Calculated properties

Calculations on Sn3N4 (space group Pnma) with r2SCAN meta-GGA yield a volume of 12.7 Å³/atom.

Calculations on trigonal W3PtS6Se2 (space group P3m1) with r2SCAN+rVV10 yield a volume of 19.2 Å³/atom.

Experiment gives C5FeO5 (C2/c) at ambient pressure a volume of 16.01 Å³/atom (diffraction). With r2SCAN+D3(BJ), we obtain for C5FeO5 (space group C2/c) (at 8 GPa) a volume of 11.5 Å³/atom.

With SevenNet-0 (machine-learned potential), we obtain for tetragonal intermetallic Ba2Cu4Zn3Ga (space group P-4m2) a volume of 20.9 Å³/atom.

With r2SCAN meta-GGA, we obtain for Sr2MgH6 (space group P-3m1) a volume of 12.1 Å³/atom.

With r2SCAN+D3(BJ), we obtain for trigonal Sn4TeS7 (space group P3m1) ((0001)-plane biaxial strain: +3%) a volume of 25.2 Å³/atom.

As measured, unstrained In2S3 (R-3c) has a volume of 21.83 Å³/atom (diffraction). With PET-OMat-S (machine-learned potential), we obtain for In2S3 (space group R-3c) (+0.75% uniaxial strain along [0001]) a volume of 23.0 Å³/atom.

Calculations on trigonal CaBNO5 (space group P3_121) with r2SCAN meta-GGA yield a volume of 9.8 Å³/atom.

With r2SCAN+SOC, we obtain for orthorhombic intermetallic ZrTi2MoZn2 (space group Cmmm) (under uniaxial strain of -3% in the [001] direction) a volume of 16.5 Å³/atom.

As measured, Pd3Sn (Pm-3m) has a volume of 15.61 Å³/atom (diffraction). Calculations on L12 Pd3Sn with DFT-LDA yield a volume of 15.3 Å³/atom.

With r2SCAN meta-GGA, we obtain for monoclinic intermetallic TiMoNiAl5 (space group P2) a volume of 14.5 Å³/atom.

Calculations on trigonal B6P3NSb2 (space group P3m1) with LAK yield a volume of 13.2 Å³/atom.